## 2H-MoTe2 in P6_3/mmc
optB86b-vdW results
volume per atom: 25.3 Å^3/atom
expt.: volume 24.96 Å³/atom (diffraction)